At the PBEsol level, a sheet of Bi₂Te₂Se (isotropic in-plane strain of -2%) (remark: without LO-TO splitting) shows a top optical phonon of 166 cm-1.
At the PBEsol level, Ni₄SiGe₃ (Pm, No. 6) shows a density of states within about 0.2 eV of the Fermi level of 0.319 states/eV per atom.
According to PBEsol, K₂S₂O₄ClF (Pm, No. 6) has a lattice constant a of 4.956 Å, a lattice constant b of 5.558 Å, a lattice constant c of 7.653 Å, a density of 2.143 g/cm³, a mean distance to the nearest neighbour of 1.895 Å and a β of the conventional cell of 106.6 °.
When unstrained SiC (R3m) is measured, the volume is 10.36 Å³/atom (diffraction). According to PBEsol, rocksalt SiC (Fm-3m, No. 225) ((001) in-plane biaxial strain of +3%) has a volume of 8.5 Å³/atom.
At the vdW-DF2 level, AlInSe₃ (R3c, No. 161) shows a computed band gap of 0.00 eV.
According to PET-OMat-S (machine-learned potential), Ni₃Co (R-3m, No. 166) (remark: without LO-TO splitting) has a top optical phonon of 294 cm-1.
At the PBE level, VBaS₃ (P6₃/mmc, No. 194) (remark: doubtful: it includes the strain energy of another functional's geometry) shows an energy of formation of -1.41 eV/atom.
According to PBEsol, In₈Ag₃Ni (C2, No. 5) has a shortest distance from In to its first shell of neighbours of 2.730 Å and a longest distance from In to its first shell of neighbours of 3.766 Å.
According to PBE+D3(BJ), SnTiHf₂S₈ (Cm, No. 8) ((100) in-plane biaxial strain of +1.5%) has a longest distance from Ti to its first shell of neighbours of 2.548 Å and a strain normal to the (100) plane of -0.842 %.
According to PBE, Hg₃PO₄I (P2₁3, No. 198) has a volume of 17.0 Å³/atom.
According to PBE+U, VAg₂O₃ (P2₁/c, No. 14) has an energy of formation of -1.34 eV/atom.
According to PBE, ZnMgO₂ (Pmn2₁, No. 31) (ε_[001] = +3%, uniaxial) has an energy relative to the unstrained cell of 4.431 meV/atom and a uniaxial stress, positive in tension of 4.146 GPa.